Computed values

| Formula | Symmetry | System | Method | Remark | Result | experimental value |
|---|---|---|---|---|---|---|
| Si₆C₅Ge | #8 | -0.8% strain applied along the [001] axis | DFT-PBEsol | - | a-axis lattice constant 14.22 Å; cell length b 3.124 Å; length of lattice vector c 6.438 Å; D_calc 3.591 g/cm3; average nearest-neighbor distance 1.922 Å; smallest first-neighbour distance of carbon 1.874 Å | - |
| tennantite (Cu₁₂As₄S₁₃) | - | (001) biaxial strain, ε = +1% | DFT-PBEsol | - | cell volume per atom 18 A^3/atom | unstrained Cu12As4S13 (I-43m): volume 18.24 Å³/atom (diffraction) |
| Ir₆MoSi₆ | #191 | - | DFT-r2SCAN | - | net magnetization 0.2 μ_B/atom | - |
| Zn4GeSiO8 | I-4 | +2% uniaxial strain along [110] | PBEsol+D3 | doubtful | hole eff. mass (directional harmonic avg.) 3.229 m_0 | - |